Simulation summary

PET-OMat-S (machine-learned potential) predicts that wurtzite germanium carbide (P63mc) has an enthalpy of formation of 0.37 eV per atom.

SevenNet-0 (machine-learned potential) gives Ag5NiSn2 (Pm) (biaxially strained by +0.5% in the (100) plane) a strain energy of 0.140 meV atom⁻¹ and a mean in-plane stress σ_∥ (positive = tensile) of 0.233 GPa.

Measurements on CoPd (alloy, Fm-3m) find an ordered moment of 2 μB (for Co, neutron diffuse scattering). DFT-PBEsol predicts that CoPd (Pm-3m) has a density of states within about 0.2 eV of the Fermi energy of 1.628 states/eV per atom, an average Fermi velocity of 2.377 10⁵ m/s, a spin polarization around the Fermi energy of -88.01 % and a max. atomic spin moment m_s of 2.024 Bohr magnetons.

DFT-PBE predicts that NiAs-type titanium monoantimonide has a minimum optical phonon frequency ω_min at the Γ point (imaginary modes negative) of 136.9 cm^-1.

DFT-PBE predicts that InGaAsSb (Pmm2) has a cell volume per atom of 29.8 Å3/atom.

revPBE gives a two-dimensional crystal of PtSe4Sn (+1% equibiaxial in-plane strain) a calculated band gap of 0.94 eV.

GW (G₀W₀@PBE) predicts that Hf3TiO8 (P-4m2) has a calculated band gap of 4.02 eV.

DFT-PBE gives GeNi2Si (Pm) a density of states within about 0.4 eV of the Fermi energy of 0.331 states/eV per atom.

DFT-PBEsol gives CoIrMoNi (Pmmm) (strained +4.5% in shear between [100] and [001]) a density of states within about 0.2 eV of the Fermi energy of 1.102 states/eV per atom, an average Fermi velocity of 2.438 10⁵ m/s, a strain energy of 11.53 meV atom⁻¹ and a σ_shear of 6.528 GPa.

DFT-PBE gives Cd2O3Sr (Cmmm) (remark: doubtful: it includes the strain energy of another functional's geometry) an enthalpy of formation of -1.40 eV per atom.

GLLB-SC predicts that titanium orthosilicate (I41md) (+1.5% (100) biaxial strain, out-of-plane dimension fixed) has a calculated direct band gap of 3.621 eV.

GLLB-SC predicts that Mg2O3Zn (P-3m1) (uniaxial [1-100] strain of -0.8%) has an effective mass of electrons of 0.39 m0.